DFT results

* BaWNF5 [Pmn21]: HSE06, of the electrons alone, at long wavelengths birefringence 0.214, refractive index 1.645
* Ge3TeSe2 [P3m1]: r2SCAN+rVV10 volume 24.3 Å³ per atom
* Sr2EuNb4O8Te [P21/m]: r2SCAN meta-GGA volume 15.6 Å³ per atom
* NaFeH3 [Pm-3m]: r2SCAN meta-GGA magnetic moment 0.00 μB per atom
* In2SnSe3 [P3m1]: r2SCAN+rVV10 density 5.42 g/cm³, energy above competing phases 41 meV/atom, cohesive energy 3.37 eV/atom
* ScBeSi [P63/mmc], spin-orbit: if heavy: phonons alone in r2SCAN, at 300 K phonon-limited resistivity at 300 K in r2SCAN, with any correction for spin-orbit coupling 14.18 μΩ cm, mean free path of electrons at 300 K in r2SCAN, with any correction for spin-orbit coupling 9.6 nm
* Mg3Mn5O4(BO3)4 [P1]: r2SCAN+U (remark: the magnetic order is undecided) magnetic moment 0.18 μB per atom
* AlNb4V3O16 [Pmm2]: r2SCAN+U largest atomic moment 1.52 μB, magnetisation 0.00 T, lead of parallel spins over the best other order -2 meV per magnetic atom
* BiIr2SbS2 [P21]: r2SCAN meta-GGA calculated least direct gap 1.54 eV
* Li3Zr2TiRh3Sn2Ge [Imm2]: DD-r2SCANH with spin-orbit coupling calculated band gap 1.73 eV
* AuPO4 [C2/c]: r2SCAN meta-GGA density 5.70 g/cm³, energy above competing phases -123 meV/atom, cohesive energy 4.46 eV/atom
* TaO(AsO4) [C2], start: r²SCAN: GW (G0W0 from r2SCAN) calculated band gap 5.76 eV
* Sr3LaTiNb3O12(22-43) surface [R-3m]: r2SCAN meta-GGA surface energy 1.38 J/m²
* Ag2CdGeTe3Se [Cm]: HSE06 hybrid DFT calculated least direct gap 0.64 eV
* Sc4Rh3Ir(312) surface [P4/mmm]: r2SCAN meta-GGA work function 3.43 eV
* CaMg30TiO32 [P4/mmm]: r2SCAN+U magnetic moment 0.03 μB per atom
* ZnAlAsS [R3m]: HSE06 hybrid DFT calculated least direct gap 2.22 eV, calculated band gap with spin-orbit coupling 2.12 eV, density 3.85 g/cm³, energy above competing phases 2 meV/atom
* TaNbWMo [F-43m]: r2SCAN meta-GGA shear modulus 77 GPa, Young's modulus 209 GPa; vs measured: TaNbWMo (alloy, Im-3m): Young's modulus = 220 GPa (296 K, static compression test)
* tetragonal rutile VO2: r2SCAN meta-GGA largest atomic moment 0.89 μB, magnetisation 0.40 T, size of the spin polarisation at Fermi level 100 %, lead of parallel spins over the best other order 20 meV per magnetic atom
* Heusler YMgZn2: phonons alone in r2SCAN, at 300 K mean free path of electrons at 300 K in r2SCAN 12.2 nm
* MgZr4N6 [C2/c]: r2SCAN meta-GGA calculated band gap 1.67 eV
* Cd2GaSbS2 [Cmc21]: r2SCAN+rVV10 bulk modulus 58 GPa
* Sc3InN2 [P63/mmc]: r2SCAN meta-GGA formation energy -1.64 eV per atom
* triclinic WO3 [P-1]: r2SCAN meta-GGA formation energy -2.31 eV per atom; vs measured: formation enthalpy = -843 kJ/mol (triclinic)